| compound | symmetry | system | theory | remark | result | observed |
|---|---|---|---|---|---|---|
| Sc4N2S3 | C2/m | at 300 K | r²SCAN | - | lattice thermal conductivity κL 9.2 W/m-K; κL (isotopically pure) 9.2 W/m-K; lattice thermal conductivity κL for 100 nm grains 6.0 W/m-K; lattice component of thermal diffusivity 4.7 mm²/s; ρc_v 1.96 MJ/(m³ K); anharmonic linewidth/frequency (heat-capacity-weighted, %) 0.98 | - |
| rhombohedral cobalt hexafluorozirconate | - | - | r2SCAN+U | - | square root of the c-axis mean-square displacement (MSD) of Co at 298 K 0.092 Å; rms displacement of Co perpendicular to c at 298 K 0.093 Å; square root of the c-axis mean-square displacement (MSD) of Zr at 298 K 0.086 Å; rms displacement of Zr perpendicular to c at 298 K 0.091 Å; square root of the c-axis mean-square displacement (MSD) of F at 298 K 0.140 Å; rms displacement of F perpendicular to c at 298 K 0.136 Å | - |
| monoclinic KMgMnCl₆ | No. 15 | at 300 K | r2SCAN+U+rVV10 | - | cubic anharmonic force as a percentage of the harmonic force at classical thermal displacements 23; percentage share of four-phonon interactions in the scattering of heat-conducting phonons 15; percentage of lattice thermal conductivity from wave-like tunnelling 36 | - |
| orthorhombic Nd₂WO₆ (neodymium oxytungstate) | No. 19 | - | r²SCAN | - | stiffness matrix element C44 51.4 GPa; stiffness matrix element C55 57.3 GPa; stiffness matrix element C66 65.6 GPa | - |
| Cs2AgSbCl6 double perovskite | Fm-3m | - | r2SCAN+rVV10 | - | average volume per atom 29.9 Å³ per atom | volume = 30.32 Å³/atom (213 K, diffraction) |
| monoclinic Ba₂Cu(BO₃)₂ | No. 12 | - | r2SCAN and HSE06 | - | highest polar longitudinal optical phonon frequency 1382 1/cm | - |
| ZrAs2 | Pnma | - | r²SCAN | - | temperature coefficient of resistivity at 300 K 0.37 % per K; 77 K resistivity 7.3 μΩ·cm; lowest 8 nm nanowire resistivity among the three axes at 300 K 82 μΩ·cm; electronic mean free path λ at T = 300 K weighted by contribution to the current 16 nm; Drude relaxation time at 300 K 28 fs; electronic thermal conductivity κe at 300 K estimated using the Wiedemann-Franz law 14 W/m-K | - |
| vysotskite (palladium sulfide) | No. 84 | at 600 K | r²SCAN | - | cubic anharmonic force as a percentage of the harmonic force at classical thermal displacements 21; percentage share of four-phonon interactions in the scattering of heat-conducting phonons 21; percentage of lattice thermal conductivity from wave-like tunnelling 2 | - |
| tetragonal Sr₃TiRuO₇ | No. 107 | - | r²SCAN | - | heat of formation -2.81 eV atom⁻¹ | - |
| orthorhombic Zr₂Se | No. 58 | at 600 K | r²SCAN | metallic, and in good metals electrons carry most of the heat; the lattice part leaves out scattering by electrons, so may be too high | intragrain lattice thermal conductivity along a for a grain size of 100 nm 1.8 W/m-K; lattice thermal conductivity along the b axis within a single 100 nm grain 1.9 W/m-K; κL along c in a single 100 nm grain 3.8 W/m-K | - |
| orthorhombic Al₂HfO₅ | No. 63 | conduction electrons | r2SCAN + SOC | - | 900 K Seebeck coefficient when doped to 1e+18 carriers per cubic centimeter -751 uV/K; 900 K Seebeck coefficient when doped to 1e+19 carriers per cubic centimeter -553 uV/K; 900 K Seebeck coefficient when doped to 1e+20 carriers per cubic centimeter -355 uV/K; 900 K Seebeck coefficient when doped to 1e+21 carriers per cubic centimeter -164 uV/K | - |
| triclinic SrBiO(AsO₄) | No. 2 | - | r²SCAN | - | average phonon frequency of the Sr atoms 135 1/cm; average phonon frequency of the Bi atoms 110 1/cm; average phonon frequency of the As atoms 326 1/cm; average phonon frequency of the O atoms 421 1/cm | - |